Simulation summary

GGA-PBEsol predicts that rhombohedral AgNbS3 (space group R3c) (remark: without LO-TO splitting) has an ω_max(Γ) of 431 cm^-1.
MACE-MPA-0 (machine-learned potential) gives tetragonal Pb2TiSnO6 (space group I4/m) (remark: without LO-TO splitting) an ω_max(Γ) of 714 cm^-1.
PET-OMat-S (machine-learned potential) predicts that rhombohedral TlYS2 (space group R-3m) (remark: without LO-TO splitting) has an ω_max(Γ) of 258 cm^-1.
MACE-MPA-0 (machine-learned potential) gives La2SSe2 (space group P-6m2) (remark: without LO-TO splitting) an ω_max(Γ) of 312 cm^-1.
PET-OMat-S (machine-learned potential) gives tetragonal SbSe3 (space group P4/mmm) (+3.6% shear strain between [001] and [100]) (remark: without LO-TO splitting) an ω_max(Γ) of 109 cm^-1.
PET-OMat-S (machine-learned potential) predicts that tetragonal PbSiGe2 (space group P-4m2) (remark: without LO-TO splitting) has an ω_max(Γ) of 331 cm^-1.
GGA-PBEsol predicts that tetragonal tungsten digermanide (space group I4/mmm) (remark: without LO-TO splitting) has an ω_max(Γ) of 269 cm^-1.
GGA-PBE gives wurtzite gallium monoarsenide (at 1 GPa) (remark: without LO-TO splitting) an ω_max(Γ) of 263 cm^-1. Experiment gives GaAs (P63mc) a highest zone-centre phonon of 267 cm⁻¹ (nanostructure, Raman scattering at room temperature).
MACE-MPA-0 (machine-learned potential) predicts that AgCu5Al6 (space group Pmmm) (remark: without LO-TO splitting) has an ω_max(Γ) of 283 cm^-1.
MACE-MPA-0 (machine-learned potential) gives trigonal MgZn3S3Te (space group P3m1) (+1.5% uniaxial strain along [11-20]) (remark: without LO-TO splitting) an ω_max(Γ) of 331 cm^-1.
PBE+D3 predicts that a sheet of GaSe (+1% uniaxial strain along a shortest lattice vector) (remark: without LO-TO splitting) has an ω_max(Γ) of 303 cm^-1.
SevenNet-l3i5 (machine-learned potential) predicts that tetragonal TiTaMo6 (space group P4/mmm) (remark: without LO-TO splitting) has an ω_max(Γ) of 216 cm^-1.